With mBJ, we obtain for AlInO3 [R32] a calculated smallest direct gap of 4.633 eV. With GW (G0W0@PBE), we obtain for Zr3SiO8 [R-3m] a calculated smallest direct gap of 4.921 eV. With HSE06@PBE, we obtain for Ba2HgZnO4 [P2] a calculated smallest direct gap of 3.001 eV. Calculations on Zr2TiO6 [P-3m1] (fixed HfZr2O6 cell) with PBE yield a calculated smallest direct gap of 1.898 eV. With PBEsol, we obtain for a sheet of In3GaSe3S a calculated smallest direct gap of 1.612 eV. Calculations on Al3Tl3P3SbAs2 [P31m] (under 8 GPa) with LDA yield a calculated smallest direct gap of 0.383 eV. Calculations on SnTiSr2O6 [P4/mmm] with PBE0 yield a calculated smallest direct gap of 4.535 eV. Calculations on GeSb2Se4 [R3m] with LAK yield a calculated smallest direct gap of 0.303 eV. With PBEsol, we obtain for Zr3HfO8 [Cmmm] (under 4 GPa) a calculated smallest direct gap of 3.396 eV. With HSE06, we obtain for MoWS4 [Pmma] (under 2 GPa) a calculated smallest direct gap of 1.908 eV. Measurements on MoWS4 (alloy, P63/mmc) at ambient pressure find a smallest direct gap of 1.85 eV (photoluminescence). Calculations on Pb3Si3N8 [R-3m] with LAK yield a calculated smallest direct gap of 0.292 eV. Calculations on Pb2ZrTiO6 (lead zirconate titanate 50/50) [Pmm2] (-4.5% [010] uniaxial strain, lateral dimensions fixed) with PBEsol0 yield a calculated smallest direct gap of 4.152 eV.